At the PBE level, NiMgSe₂ in #8 shows an atomic volume of 22.5 Å³/atom. According to PBEsol, Bi₂Mg₂Ca in #164 (biaxial ε_∥ = +0.5%, (0001) plane) has an average electron effective mass of 0.04 m_0. According to rVV10, Ti₄S₂Se₃Te₃ in #156 has a bulk elastic modulus of 37 GPa. Measurements on CdTe (F-43m) find a volume of 34.01 Å³/atom (diffraction). According to PET-OMAD-S (machine-learned potential), rock-salt CdTe in Fm-3m has an atomic volume of 26.9 Å³/atom. At the PBEsol level, PbZrBa₂O₆ in #87 shows an atomic volume of 15.0 Å³/atom. Experimentally, unstrained TiSrO3 (cubic perovskite, Pm-3m) has a band gap of 3.2 eV. According to GW (G₀W₀@PBE), cubic TiSrO₃ in #221 (+1.6% [111] uniaxial strain) has a theoretical VBM–CBM gap of 3.23 eV. According to GFN1-xTB (tight binding), InGa3O6 in R3 (+2.4% biaxial strain in the (0001) plane) has a ⟨σ_∥⟩ (tension positive) of 5.846 GPa. At the PBE level, Co₂CaSrO₅ in #47 (remark: doubtful: it includes the strain energy of another functional's geometry) shows a heat of formation of -1.76 eV atom⁻¹.